[r2SCAN] NaCa3Hf4N8 (R-3m, #166): formation energy = -1.62 eV/atom
[r2SCAN] α-MoO3 (Pnma, #62): net magnetic moment = 0.00 μB/atom
[r2SCAN+rVV10] Sr (Fm-3m, #225), (110) surface: work function = 2.68 eV; vs experimental value: Sr (fcc, Fm-3m): work function 2.6 eV
[r2SCAN] TaIr3Au2 (P-3m1): volume = 15.7 Å³/atom
[r2SCAN] NaBa4SiS4 (I-4, #82), neutral S vacancy (VS): change of the net moment by a vacancy = 0.92 μB
[r2SCAN] AgNbO3 (P2_1/c, #14): density = 6.62 g/cm³, energy above competing phases = 24 meV/atom, cohesive energy = 5.64 eV/atom; vs experimental value: AgNbO3 (phase not stated): density 6.8 g/cm³ (theoretical (X-ray) density)
[r2SCAN+rVV10] LiIn9SnSe4S12 (Pmm2, #25): volume = 24.0 Å³/atom
[HSE06] Dy2O3 (R-3c, #167) (remark: 4f levels left out): calculated least direct gap = 6.01 eV; vs experimental value: Dy2O3 (Ia-3): band gap 4.9 eV
[r2SCAN+rVV10] Ga11AlO18 (P3, #143): shear modulus = 109 GPa, Young's modulus = 285 GPa
[HSE06] GeTe (Pnma, #62): calculated band gap = 0.54 eV; vs experimental value: GeTe (distorted rock salt, R3m): band gap 0.6 eV
[HSE06] Rb3Al11O18 (Cm, #8): calculated band gap = 5.12 eV
[r2SCAN] Mo4Cr4Re4Si23 (C2, #5): formation energy = -0.32 eV/atom
[r2SCAN+rVV10] MgBeTe2 (Pna21): volume = 27.6 Å³/atom
[r2SCAN+rVV10] β-AuSe (C2/m, #12): volume = 23.5 Å³/atom; vs experimental value: volume 23.02 Å³/atom (diffraction)
[r2SCAN+rVV10] Hg7Zn8MnSe8S8 (R3m, #160): formation energy = -0.58 eV/atom
[r2SCAN] PbIn2O4 (Fd-3m, #227): calculated band gap = 2.49 eV